Calculated properties

tetragonal LiNaTa<sub>2</sub>O<sub>6</sub> (P4/mmm)
functional: HSE06@PBE
calculated bandgap: 4.07 eV

monoclinic ordered Sn<sub>0.5</sub>Si<sub>0.5</sub>O<sub>2</sub> (P2<sub>1</sub>), under uniaxial strain of +0.75% in the [001] direction
functional: HSE06@PBE
calculated bandgap: 4.94 eV

trigonal indium fluoride (P-3m1)
functional: HSE
calculated bandgap: 5.46 eV
experimental value: InF3 (R-3c): band gap = 8.2 eV

Ti3Se5S, sheet
functional: GGA-PBE
calculated bandgap: 0.00 eV

VFeSb (F-43m)
functional: GGA-PBEsol
calculated bandgap: 0.32 eV

AgBiCl<sub>4</sub>, sheet, in the NaBiCl<sub>4</sub> lattice
functional: HSEsol
calculated bandgap: 2.80 eV

TaMoSe3Te (P3m1), -1.5% uniaxial strain along [1-100]
functional: LDA (VWN)
calculated bandgap: 0.00 eV

trigonal Ge<sub>2</sub>Sc<sub>2</sub>Te<sub>5</sub> (P-3m1)
functional: r2SCAN+rVV10
calculated bandgap: 0.77 eV

monoclinic ordered Mg<sub>0.5</sub>Zn<sub>0.5</sub>O (Cm), Cm-ordered, unlike-pair fraction 50%
functional: LDA
calculated bandgap: 1.80 eV
experimental value: Mg0.5Zn0.5O (alloy): band gap = 4.5 eV (film)

orthorhombic ordered Mg<sub>0.75</sub>Zn<sub>0.25</sub>O (Pmmm), under uniaxial strain of -1% in the [100] direction
functional: GW (G0W0 from PBE)
calculated bandgap: 5.28 eV

hollandite KRu<sub>4</sub>O<sub>8</sub>
functional: GGA-PBE
calculated bandgap: 0.00 eV

monoclinic In<sub>4</sub>Al<sub>2</sub>N<sub>4</sub>AsP (Cm), uniaxial [010] strain of +3%, laterally clamped
functional: r²SCAN
calculated bandgap: 0.00 eV

tetragonal ZnSn<sub>3</sub>O<sub>4</sub> (I4mm)
functional: PBE+U+D3(BJ)-ATM
calculated bandgap: 1.30 eV

w-boron nitride, biaxial ε<sub>∥</sub> = +2.4%, (0001) plane
functional: HSE
calculated bandgap: 6.80 eV
experimental value: unstrained BN (P63/mmc): optical gap = 5.96 eV (deep-UV photoluminescence)

monoclinic ScMo<sub>2</sub>Cr (P2/m)
functional: rSCAN
calculated bandgap: 0.00 eV

orthorhombic ordered Mo<sub>0.75</sub>W<sub>0.25</sub>Se<sub>2</sub> (Imm2), biaxial ε<sub>∥</sub> = +1.2%, (010) plane
functional: GFN1-xTB (tight binding)
calculated bandgap: 0.94 eV